Calculated properties

diamond cubic silicon (001) surface, H-terminated 5.4 Å slab
functional: HSE06@PBE
theoretical electronic band gap: 2.72 eV
observed: bulk Si (diamond, Fd-3m): band gap 1.14 eV (298 K)

Zn3SSeTe (space group No. 156)
functional: MACE-MPA-0 (machine-learned potential)
average volume per atom: 24.5 A^3/atom

Re3MoO12 (space group No. 123)
functional: GGA-PBEsol
N(E) within ~0.4 eV of EF: 0.202 states/eV per atom

Ca2SnGe, thin (010)-oriented layer, about 9 Å thick, orientation given in the ordered crystal's axes, with lithium in place of the outermost calcium
functional: optB88-vdW
remark: doubtful
work function: 3.93 eV

Ga4Al2Sb2PN3 (space group No. 6)
functional: r2SCAN meta-GGA
remark: doubtful: it includes the strain energy of another functional's geometry
enthalpy of formation: -0.26 eV per atom

Sr2CuO3 (space group Immm), (001) surface, 19.0 Å film
functional: r2SCAN meta-GGA
remark: doubtful
N(E) within ~0.2 eV of EF: 0.113 states/eV per atom

CsCl-type nickel monoaluminide (110) surface, t_film = 10.1 Å
functional: GGA-PBEsol
N(E) within ~0.2 eV of EF: 0.487 states/eV per atom

Zn3STe2 (010) surface (space group No. 8), t_film = 18.9 Å
functional: GGA-PBE
ionization potential: 5.12 eV

InAlS3 (space group R3c)
functional: PBE+D3
theoretical direct band gap: 1.803 eV

Ge3C (space group P63mc), (10-10) surface, 6.2 Å film
functional: GGA-PBEsol
theoretical electronic band gap: 0.00 eV

NaAlSSe (space group No. 160)
functional: GGA-PBE
theoretical direct band gap: 2.533 eV

La2GaAlO6 (space group No. 87), substitutional yttrium impurity at the lanthanum site, on 1 of 8 sublattice sites
functional: GGA-PBEsol
lattice parameter a: 5.373 Å
unit-cell parameter c: 7.704 Å
average bond length at the dopant site (12 nearest neighbors): 2.669 Å
relative change in volume per atom: -0.807 %

ice VIII (water), substitutional nitrogen impurity at the oxygen site, dopant: N, 6.25%
functional: vdW-DF-C09
total magnetic moment per cell: 1 μB
maximum site-projected spin moment: 0.390 μB

HfTiNbN3 (010) surface (space group No. 44), t_film = 6.5 Å
functional: GGA-PBE
N(E) within ~0.2 eV of EF: 0.352 states/eV per atom

InGa2PAs2 (space group No. 156), substitutional lead impurity at the indium site, on 1 of 4 sublattice sites
functional: rSCAN
remark: doubtful: it includes the strain energy of another functional's geometry
substitution energy E_sub: 1.66 eV

Mn2NiO3 (space group P-3m1), (10-10) surface, 5.3 Å film
functional: GGA-PBEsol
remark: doubtful: differences from other cells or methods may come from unequal k-meshes, smearings or other settings
maximum site-projected spin moment: 3.252 μB

tantala (space group No. 59), substitutional fluorine impurity at the oxygen site (site 2 of 3), dopant: F, 5%
functional: AM05
theoretical max. energy gap near EF: 1.698 eV
theoretical highest occupied to lowest unoccupied eigenvalue gap: 0.000 eV
observed: Ta2O5 (phase not stated): band gap 4.0 eV (n-type)

Hf2Zr2S5Se3 (space group No. 8), free-standing 2D crystal, 1L
functional: PBE+D3(BJ)
CBM effective mass: 0.37 m_e

yttrium tantalate (space group No. 13)
functional: PBE0@PBE
theoretical direct band gap: 7.212 eV
observed: YTaO4 (C2/c): optical gap 5.0 eV (single crystal, absorption edge from Tauc plots of polarized transmittance)

ferroselite (iron diselenide), substitutional cobalt impurity at the iron site, on 1 of 8 sublattice sites
functional: GGA-PBEsol
substitution energy E_sub: 0.34 eV

Ba2LaRuO6 (space group No. 148)
functional: GGA-PBE
maximum site-projected spin moment: 1.992 μB
observed: Ba2LaRuO6 (P-1): ordered moment 1.96 μB (powder, for Ru, neutron diffraction)

selenium (space group No. 152), neutral native selenium interstitial, 27-atom supercell, referenced to the pure elements
functional: GGA-PBEsol
defect formation energy: 1.75 eV

chalcopyrite CuInSe2 (space group I-42d), (110) surface, 8.3 Å film
functional: GGA-PBEsol
ionization potential: 5.06 eV
observed: CuInSe2 (I-42d): ionisation energy 5.65 eV (single crystal, (011) face, photoelectron spectroscopy)

Sn2GeSiO8 (space group No. 6)
functional: SCAN
remark: doubtful: it includes the strain energy of another functional's geometry
enthalpy of formation: -2.03 eV per atom